DFT results

## zinc-blende beryllium selenide [F-43m], T/K = 600
DFT (r2SCAN) results
phonon thermal conductivity (κph): 51 W/mK
lattice thermal conductivity κl in the absence of isotopic disorder: 73 W/mK
lattice thermal conductivity at a grain size of 100 nm: 27 W/mK
phononic thermal diffusivity: 22 mm²/s
constant-volume volumetric heat capacity ρc_v: 2.26 MJ/(m³ K)
heat-capacity-weighted anharmonic linewidth-to-frequency ratio in percent: 0.70

## In4 Mg1 S8 Sn1 [R3m], T/K = 300
DFT (r2SCAN) results
remark: metallic, and in good metals electrons carry most of the heat; the lattice part leaves out scattering by electrons, so may be too high
phonon thermal conductivity (κph): 2.4 W/mK
lattice thermal conductivity κl in the absence of isotopic disorder: 2.4 W/mK
lattice thermal conductivity at a grain size of 100 nm: 1.4 W/mK
phononic thermal diffusivity: 1.5 mm²/s
constant-volume volumetric heat capacity ρc_v: 1.62 MJ/(m³ K)
heat-capacity-weighted anharmonic linewidth-to-frequency ratio in percent: 3.9

## Ca8 Cl1 P5 [I-4], T/K = 300
DFT (r2SCAN) results
κL,a: 1.8 W/mK
lattice thermal conductivity along [010]: 1.8 W/mK
lattice thermal conductivity along [001]: 2.1 W/mK

## Ag1 La1 Te2 [P21/c], T/K = 300
r2SCAN+rVV10 results
κL,a: 0.80 W/mK
lattice thermal conductivity along [010]: 1.2 W/mK
lattice thermal conductivity along [001]: 1.1 W/mK

## As2 Ba1 Sr1 [P-62m], T/K = 300
r2SCAN+rVV10 results
phonon thermal conductivity (κph): 1.8 W/mK
lattice thermal conductivity κl in the absence of isotopic disorder: 1.8 W/mK
lattice thermal conductivity at a grain size of 100 nm: 1.3 W/mK
phononic thermal diffusivity: 1.5 mm²/s
constant-volume volumetric heat capacity ρc_v: 1.21 MJ/(m³ K)
heat-capacity-weighted anharmonic linewidth-to-frequency ratio in percent: 2.3

## Ca1 Mg3 O4 [Cmmm], T/K = 300
DFT (r2SCAN) results
κL,a: 14 W/mK
lattice thermal conductivity along [010]: 13 W/mK
lattice thermal conductivity along [001]: 15 W/mK

## Cr1 La3 O6 S3 W1 [P63/m], T/K = 600
DFT (r2SCAN) results
κL,a: 1.5 W/mK
lattice thermal conductivity along [010]: 1.5 W/mK
lattice thermal conductivity along [001]: 2.7 W/mK

## Hf1 In2 O5 [Pnma], T/K = 300
DFT (r2SCAN) results
phonon thermal conductivity (κph): 2.6 W/mK
lattice thermal conductivity κl in the absence of isotopic disorder: 2.6 W/mK
lattice thermal conductivity at a grain size of 100 nm: 2.1 W/mK
phononic thermal diffusivity: 1.0 mm²/s
constant-volume volumetric heat capacity ρc_v: 2.58 MJ/(m³ K)
heat-capacity-weighted anharmonic linewidth-to-frequency ratio in percent: 5.8

## Mg1 O5 Si1 Ti1 [Cc], T/K = 600
DFT (r2SCAN) results
κL,a: 2.5 W/mK
lattice thermal conductivity along [010]: 3.1 W/mK
lattice thermal conductivity along [001]: 2.7 W/mK

## Gd3ScO6 [R-3], at 600 K
DFT (r2SCAN) results
κL,a: 5.0 W/mK
lattice thermal conductivity along [010]: 5.0 W/mK
lattice thermal conductivity along [001]: 4.3 W/mK

## perovskite CaNbO3, T/K = 300
DFT (r2SCAN) results
κL,a: 5.6 W/mK
lattice thermal conductivity along [010]: 5.8 W/mK
lattice thermal conductivity along [001]: 5.9 W/mK

## double perovskite Y2CoMnO6, T/K = 600
r2SCAN+U results
κL,a: 3.3 W/mK
lattice thermal conductivity along [010]: 3.3 W/mK
lattice thermal conductivity along [001]: 3.4 W/mK

## Hf1 Ni4 Sb4 Ti2 [I-42m], T/K = 300
DFT (r2SCAN) results
phonon thermal conductivity (κph): 8.9 W/mK
lattice thermal conductivity κl in the absence of isotopic disorder: 9.0 W/mK
lattice thermal conductivity at a grain size of 100 nm: 4.6 W/mK
phononic thermal diffusivity: 4.3 mm²/s
constant-volume volumetric heat capacity ρc_v: 2.05 MJ/(m³ K)
heat-capacity-weighted anharmonic linewidth-to-frequency ratio in percent: 0.55

## SrGeIrO6 [P-31c], at 300 K
DFT (r2SCAN) results
κL,a: 8.4 W/mK
lattice thermal conductivity along [010]: 8.4 W/mK
lattice thermal conductivity along [001]: 3.9 W/mK

## calcite-type scandium orthoborate, T/K = 300
DFT (r2SCAN) results
phonon thermal conductivity (κph): 18 W/mK
lattice thermal conductivity κl in the absence of isotopic disorder: 18 W/mK
lattice thermal conductivity at a grain size of 100 nm: 12 W/mK
phononic thermal diffusivity: 6.9 mm²/s
constant-volume volumetric heat capacity ρc_v: 2.60 MJ/(m³ K)
heat-capacity-weighted anharmonic linewidth-to-frequency ratio in percent: 1.1
experiment: thermal conductivity = 23 W/(m K) (along c, 300 K, absolute steady-state longitudinal heat flow)

## Be2 O10 P3 Rb1 [C2/c], T/K = 300
DFT (r2SCAN) results
phonon thermal conductivity (κph): 2.4 W/mK
lattice thermal conductivity κl in the absence of isotopic disorder: 2.4 W/mK
lattice thermal conductivity at a grain size of 100 nm: 2.1 W/mK
phononic thermal diffusivity: 1.3 mm²/s
constant-volume volumetric heat capacity ρc_v: 1.87 MJ/(m³ K)
heat-capacity-weighted anharmonic linewidth-to-frequency ratio in percent: 1.8